How well do first-principles methods describe UNiAl (P-62m)?

Band gap: calculated: r2SCAN 0.00 eV | expt.: 0 eV (a metal, no gap)